Simulation summary

dimorphite (tetraarsenic trisulfide) by vdW-DF-cx => C33 13.8 GPa, C44 8.6 GPa, C66 7.5 GPa
rock-salt silver monobromide by revTPSS => C33 69.4 GPa, C44 4.5 GPa, C66 4.5 GPa; vs expt.: C44 = 7.24 GPa (NaCl type, single crystal, 300 K, adiabatic)
B2 RuAl (space group Pm-3m) by revPBE+D3 => C33 356 GPa, C44 147 GPa, C66 147 GPa
scandium orthoaluminate perovskite by RPBE => C33 360 GPa, C44 105 GPa, C66 138 GPa
cubic perovskite potassium trifluoronickelate by r2SCAN+D4 => C33 168 GPa, C44 38.7 GPa, C66 38.7 GPa
hcp lutecium by rVV10 => C33 101 GPa, C44 31.7 GPa, C66 32.4 GPa; vs expt.: C33 = 80.86 GPa (hcp, single crystal, 300 K), C44 = 26.79 GPa (single crystal, ultrasonic), C66 = 28.5 GPa (hcp, single crystal, 147.4 K)
delafossite copper(I) chromite by optB86b-vdW => C33 474 GPa, C44 31.3 GPa, C66 58.8 GPa; vs expt.: C33 = 470 GPa (experimental value quoted from Aktas et al.)
spinel tritin tetranitride by PBE => C33 242 GPa, C44 124 GPa, C66 124 GPa
zircon-type bismuth vanadium tetraoxide by revPBE => C33 249 GPa, C44 33.8 GPa, C66 12.0 GPa
antifluorite diberyllium boride (space group Fm-3m) by vdW-DF-cx => C33 257 GPa, C44 135 GPa, C66 135 GPa
BiMn2O5 (space group Pbam) by revTPSS => C33 279 GPa, C44 81.0 GPa, C66 67.8 GPa
titanium nickelide austenite by LDA => C33 201 GPa, C44 52.2 GPa, C66 52.2 GPa; vs expt.: C44 = 40 GPa (B2)
2H-molybdenum(IV) selenide (space group P6_3/mmc) by PBE => C33 1.7 GPa, C44 0.8 GPa, C66 55.7 GPa; vs expt.: C33 = 54.9 GPa (femtosecond pump-probe), C44 = 17.75 GPa (Raman spectroscopy), C66 = 71 GPa (single crystal, micro-Brillouin light scattering)
L12 NbRh3 by B3LYP => C33 409 GPa, C44 171 GPa, C66 171 GPa
Cs2W3O9(TeO3) (space group P6_3) by AM05 => C33 36.7 GPa, C44 12.2 GPa, C66 45.8 GPa
CsMnBr3 (space group P63/mmc) by vdW-DF3-opt2 => C33 43.8 GPa, C44 5.1 GPa, C66 11.3 GPa; vs expt.: C33 = 39.3 GPa (single crystal, 298 K, ultrasonic phase comparison), C44 = 2.9 GPa (single crystal, 298 K, ultrasonic phase comparison)